Q: What does PET-OMAD-S (machine-learned potential) give for Ca$_2$In (Pnma, orthorhombic) (+1% equibiaxial strain in (001))?
A: The average volume per atom is 31.1 Å^3/atom.
Measurements on unstrained Ca2In (Pnma) find a volume of 32.53 Å³/atom (diffraction).

Q: What does PET-OMat-S (machine-learned potential) give for Li$_2$FeCuO$_4$ (I$\bar{4}$m2, tetragonal) (-0.5% strain applied along the [001] axis)?
A: The average volume per atom is 8.9 Å^3/atom.

Task: estimate the LDA (VWN) result for In2NP (Pmn21).
Answer: theoretical band-gap energy 0.00 eV

Task: estimate the PBE+D3(BJ) result for HfSn$_3$S$_7$Se (P3m1, trigonal) (under 4.5 GPa pressure).
Answer: a-axis length 3.611 Å, cell parameter along the c axis 21.82 Å, mass density 5.647 g/cm^3, average nearest-neighbor distance 2.556 Å, minimum first-shell coordination distance d$_{min}$ of Sn 2.552 Å and longest center-to-vertex distance in the Sn coordination polyhedron 2.653 Å

Task: estimate the DFT (PBE) result for MnCoC$_2$O$_6$ (R$\bar{3}$, rhombohedral).
Answer: a-axis length 4.744 Å, cell parameter along the c axis 15.40 Å, mass density 3.881 g/cm^3, average nearest-neighbor distance 1.472 Å, minimum first-shell coordination distance d$_{min}$ of O 1.300 Å and longest center-to-vertex distance in the O coordination polyhedron 1.300 Å

Task: estimate the PBE+D3(BJ) result for WVS3Se (P3m1, no. 156).
Answer: average DOS within approximately ±0.2 eV of the Fermi level 0.252 states/eV per atom, near-E$_F$ spin polarization -28.69 % and max. atomic spin moment m$_s$ 0.646 μB

Task: estimate the optB88-vdW result for TaB (Fm$\bar{3}$m, cubic).
Answer: theoretical band-gap energy 0.00 eV
In experiments on TaB (Cmcm), the band gap is 0 eV (a metal, no gap).

Task: estimate the r2SCAN meta-GGA result for Cs$_2$SiCl$_2$F$_4$ (I4/mmm, tetragonal) (-0.5% equibiaxial strain in (110)).
Answer: electron band mass 0.51 mₑ

Task: estimate the DFT (PBEsol) result for LuScTa$_2$O$_8$ (P2, monoclinic).
Answer: average volume per atom 11.9 Å^3/atom

Task: estimate the PBE+D3(BJ) result for Li$_3$Ag (I4/mmm, tetragonal).
Answer: theoretical band-gap energy 0.00 eV

Q: What does DFT (PBEsol) give for Sc$_4$YN$_5$ (R$\bar{3}$m, rhombohedral) (remark: without LO-TO splitting)?
A: The top zone-centre optical mode is 624 cm⁻¹.

Task: estimate the DFT (PBE) result for Co5Ni5B2 (F-43m).
Answer: E$_f$ -0.05 eV/atom

Q: What does PET-MAD-S 1.6 (machine-learned potential) give for Ag$_3$Sb (P$\bar{6}$m2, hexagonal) (+2% equibiaxial strain in (0001))?
A: The average volume per atom is 20.4 Å^3/atom.
When unstrained Ag3Sb (Pmm2) is measured, the volume is 18.93 Å³/atom (diffraction).

Q: What does PET-MAD-S 1.6 (machine-learned potential) give for Nb$_3$Mo$_3$Al$_2$ (Pmm2, orthorhombic)?
A: The average volume per atom is 16.3 Å^3/atom.

Task: estimate the MS2 result for HfZr$_3$Si$_4$ (Pm, monoclinic) ([100]–[010] shear strain: +1.2%).
Answer: average DOS within approximately ±0.2 eV of the Fermi level 0.239 states/eV per atom

Q: What does DFT (PBE) give for Hf$_4$AuCu (C2/m, monoclinic) (-3% equibiaxial strain in (001))?
A: The longest center-to-vertex distance in the Cu coordination polyhedron is 3.312 Å and the (001) out-of-plane strain is 2.946 %.